DFT results

## Al7CoNi3Rh3 (P1), neutral Ni_Al (site 4 of 7), 28-atom supercell, referenced to the pure elements
MACE-MPA-0 (machine-learned potential) results
defect formation energy: 1.5 eV

## Al2Ga2PSb3 (Pmm2)
DFT-r2SCAN results
average volume per atom: 27 Å³/atom

## GePtZr2, (010) slab, around 8 Å in thickness, indices relative to the ordered structure's axes
DFT-HSE06 results
near-Fermi-level density of states (DOS, window half-width ≈ 0.2 eV): 0.502 states/eV per atom

## CuNiSiSr (R3m), (11-20)-oriented surface, slab thickness = 8.1 Å
optPBE-vdW results
near-Fermi-level density of states (DOS, window half-width ≈ 0.2 eV): 0.626 states/eV per atom

## CuKS (P6_3/mmc), Ag_K, 1 of 8 replaced
DFT-PBEsol results
ΔE_sub: 2.3 eV

## Ga5Ta6 (P6_3/mmc)
DFT-HSE06 results
near-Fermi-level density of states (DOS, window half-width ≈ 0.4 eV): 0.309 states/eV per atom

## N2TeU2 (I4/mmm), (101)-oriented surface, slab thickness = 3.7 Å
DFT-HSE06 results
E_vac − E_VBM: 3.0 eV

## C3HfZr2 (P-3m1), (10-10)-oriented surface, slab thickness = 11.4 Å
DFT-r2SCAN results
near-Fermi-level density of states (DOS, window half-width ≈ 0.2 eV): 0.405 states/eV per atom

## Ti3Pt2NiSi3 (Imm2), neutral Ti-on-Pt antisite, 36-atom cell
vdW-DF-C09 results
calculated energy gap between occupied and unoccupied states: 0.000 eV

## Lu2O5Si (P2_1/c), H_O (site 2 of 5), 1 of 20 replaced
HLE16 results
total spin magnetic moment of the cell: 0.999 μB
maximum site-projected spin moment: 0.242 μB

## Pt12W (Im-3), (001)-oriented surface, slab thickness = 3.7 Å
MACE-MPA-0 (machine-learned potential) results
surface energy per unit area: 1.9 J m⁻²

## I5Li2Rb3 (Immm)
DFT-PBEsol results
remark: without LO-TO splitting
ω_max(Γ): 307 cm-1

## Fe6NiPt (P4/mmm)
DFT (LDA) results
near-Fermi-level density of states (DOS, window half-width ≈ 0.4 eV): 1.146 states/eV per atom
spin polarisation in the vicinity of the Fermi level: -46.60 %
maximum site-projected spin moment: 2.668 μB

## F2Pd (Pa-3), In_Pd, 1 of 8 replaced
optB88-vdW results
remark: doubtful: it includes the strain energy of another functional's geometry
ΔE_sub: -3.5 eV

## Mo2Pd3 (I4/mmm), (110)-oriented surface, slab thickness = 7.7 Å
PET-OMat-S (machine-learned potential) results
surface energy per unit area: 2.0 J m⁻²

## InP
DD-RSH-CAM results
calculated largest eigenvalue gap in the neighborhood of the Fermi level: 1.323 eV
calculated energy gap between occupied and unoccupied states: 1.323 eV
experimental value: band gap = 1.34 eV (zincblende, 300 K)

## Al3IrPd2Y3 (P31m)
r2SCAN+SOC results
near-Fermi-level density of states (DOS, window half-width ≈ 0.4 eV): 0.644 states/eV per atom

## AlCr4Te8 (F-43m), (001)-oriented surface, slab thickness = 5.5 Å
DFT-PBEsol results
net magnetic moment μ: 0.8 μB per atom

## 1T-S2V (P-3m1), Sb_V, 1 of 9 replaced
rVV10 results
near-Fermi-level density of states (DOS, window half-width ≈ 0.4 eV): 0.610 states/eV per atom
spin polarisation in the vicinity of the Fermi level: 9.55 %
total spin magnetic moment of the cell: 0.975 μB
maximum site-projected spin moment: 0.383 μB

## rhombohedral Bi2Te3 (R-3m), Se substituting for Bi, 1 in 14
rVV10 results
calculated largest eigenvalue gap in the neighborhood of the Fermi level: 0.320 eV
calculated energy gap between occupied and unoccupied states: 0.000 eV
experimental value: undoped Bi2Te3 (R-3m): band gap = 0.13 eV (298 K)

## Fe5TaTi4 (P4/mmm), (110)-oriented surface, slab thickness = 6.2 Å
EAM (force field) results
surface energy per unit area: 1.9 J m⁻²

## ZrCuGaGe (P4/nmm)
DFT (LDA) results
near-Fermi-level density of states (DOS, window half-width ≈ 0.4 eV): 0.495 states/eV per atom

## U3O8 (P-62m), Hf substituting for U, 16.7% Hf
DFT-HSE06 results
calculated energy gap between occupied and unoccupied states: 2.793 eV
total spin magnetic moment of the cell: 2 μB
maximum site-projected spin moment: 0.836 μB

## Y2Ru3CoSi4 (P-4m2), Ir substituting for Co, 1 in 4
PET-OMat-S (machine-learned potential) results
ΔE_sub: -1.0 eV

## Ge3SeSn2Te4 (Imm2), (100)-oriented surface, slab thickness = 6.3 Å
TM results
remark: doubtful: the gap is so narrow that the bands may be crossed or inverted
calculated E_gap: 0.0 eV

## TiRuAgAl (I-4m2)
rev-vdW-DF2 results
near-Fermi-level density of states (DOS, window half-width ≈ 0.4 eV): 0.778 states/eV per atom

## Ge2SeTe (Pmc2_1), 2D form, N = 3 layers
r2SCAN+rVV10 results
remark: doubtful: the cells may differ in a second way, such as a distortion that only some of them made, so their differences needn't come from the stated change
EA: 3.7 eV

## cubic KO3Ta
evGW@r2SCAN results
calculated largest eigenvalue gap in the neighborhood of the Fermi level: 3.212 eV
calculated energy gap between occupied and unoccupied states: 3.212 eV
experimental value: band gap = 3.55 eV (295 K, spectroscopic ellipsometry)

## In2S5Sb2Te (Cm)
HSE06+D3(BJ) results
m_e*: 0.35 m0

## CaCu2La2O6 (I4/mmm), (101)-oriented surface, slab thickness = 3.7 Å
r2SCAN+D3(BJ) results
surface energy per unit area: 1.3 J m⁻²

## monoclinic NiTi, (001)-oriented surface, slab thickness = 9.3 Å
DFT-PBEsol results
surface energy per unit area: 1.9 J m⁻²

## AgBi6Pt (R-3), neutral Bi_Ag, 32-atom supercell, referenced to the pure elements
DFT-PBEsol results
remark: doubtful
defect formation energy: 0.4 eV